First-principles data

When monoclinic Cu2SiS3 in Cc (compare: mixture) is calculated with PBEsol against the same mixture, the PBEsol decomposition energy ΔE$_{decomp}$ (compound minus competing-phase mixture) is 2 meV/atom.

When TaMoO$_{4}$ in P2/c is calculated with r2SCAN meta-GGA, the average volume per atom is 11.7 Å³/atom.

When PbSn$_{2}$Br$_{2}$F$_{4}$ in C2/m is calculated with vdW-DF-cx, the net spin moment is 0.00 μB per atom.

We ran G0W0 with the Wannier-Mott model (from r²SCAN) on KSnCl3 in Pnma (remark: with the binding by the Wannier-Mott model) and found that its theoretical optical band gap (G0W0-BSE) is 3.15 eV.

When LiTiPdGa in F$\bar{4}$3m is calculated with HSE06 hybrid DFT, the formation energy per atom is -0.64 eV per atom.

We ran r2SCAN meta-GGA on TiMoC$_{2}$ in R$\bar{3}$m and found that its net spin moment is 0.00 μB per atom.

We ran r²SCAN+rVV10 on GdMg in P4/mmm and found that its shear modulus μ is 25 GPa and its modulus of elasticity in tension is 63 GPa.

When Rb$_{3}$BiV$_{2}$O$_{8}$ in P$\bar{3}$m1 is calculated with r2SCAN meta-GGA, the density ρ is 4.60 g/cm3, the ΔE vs. competing phases is 0 meV/atom and the energy of cohesion is 4.92 eV per atom.

We ran DFT (PBE) on NaTl-type LiZn in Fd-3m and found that its formation energy per atom is -0.22 eV per atom.

We ran r²SCANh on Mg$_{2}$SnP$_{2}$Te in I$\bar{4}$m2 and found that its average volume per atom is 27.3 Å³/atom.

We ran r²SCAN+U on LiZnVF$_{7}$ in P$\bar{1}$ and found that its average volume per atom is 11.1 Å³/atom.

When ScCr$_{2}$ZrF$_{12}$ in P1 is calculated with r²SCAN+U, the net spin moment is 0.44 μB per atom.

We ran DD-r²SCANH with spin-orbit coupling on OsAsTe in P2$_{1}$/c and found that its lowest direct band-to-band transition energy minus band gap in DD-r2SCANH is 0.22 eV.

When Sc3Si in Pm-3m is calculated with DFT (PBE), the net spin moment is 0.34 μB per atom.

We ran r²SCAN+rVV10 on tapiolite-(Mn) (manganese tantalate) and found that its maximum local magnetic moment is 4.10 μB, its magnetisation μ$_{0M}$ is 0.00 T and its lowest energy among non-FM spin configurations, referenced to FM is -10 meV per magnetic atom.

When LiTlS in P4/nmm is calculated with r2SCAN meta-GGA, the density ρ is 6.07 g/cm3 and the energy of cohesion is 3.14 eV per atom.

We ran r2SCAN meta-GGA on Ca$_{2}$Ni$_{3}$Ge in R$\bar{3}$m and found that its density ρ is 5.72 g/cm3, its ΔE vs. competing phases is 64 meV/atom, its energy of cohesion is 3.98 eV per atom and its DOS at E$_{F}$ is 0.56 per eV per atom.

When CuMnFeS3 in Cm is calculated with r2SCAN meta-GGA, the maximum local magnetic moment is 3.90 μB, the magnetisation μ$_{0M}$ is 0.00 T and the lowest energy among non-FM spin configurations, referenced to FM is -301 meV per magnetic atom.

We ran r2SCAN meta-GGA on Li$_{2}$AuAs in P3$_{1}$21 and found that its average volume per atom is 18.2 Å³/atom.

When SrHgSe$_{2}$ in Pnma is calculated with a Pourbaix diagram (r²SCAN+rVV10, with tabulated energies of ions and oxides), the maximum fraction of atoms other than O and H dissolved or released as gas at pH 7 between −0.7 and 0.7 V is 75 %, the volume of O-bearing solid corrosion products normalised to the parent volume where the parent is least stable in the −0.7 to 0.7 V window at pH 7 is 0.0 and the maximum aqueous decomposition free energy ΔG$_{pbx}$ between −0.7 and 0.7 V at pH 7 is 0.70 eV per atom.

We ran r2SCAN meta-GGA on GdPdCd in P$\bar{6}$2m and found that its average volume per atom is 22.0 Å³/atom. When it is measured, the volume is 21.67 Å³/atom (diffraction).

When Tl5S2Br in P3m1 is calculated with r²SCAN+rVV10, the formation energy per atom is -0.50 eV per atom.

We ran r2SCAN meta-GGA on Pd2MnSn in Fm-3m and found that its density ρ is 9.84 g/cm3, its ΔE vs. competing phases is -5 meV/atom, its energy of cohesion is 4.20 eV per atom and its DOS at E$_{F}$ is 0.38 per eV per atom.

When Cs$_{2}$RbBiF$_{6}$ in Fm$\bar{3}$m is calculated with r2SCAN meta-GGA, the density ρ is 4.74 g/cm3 and the energy of cohesion is 3.79 eV per atom.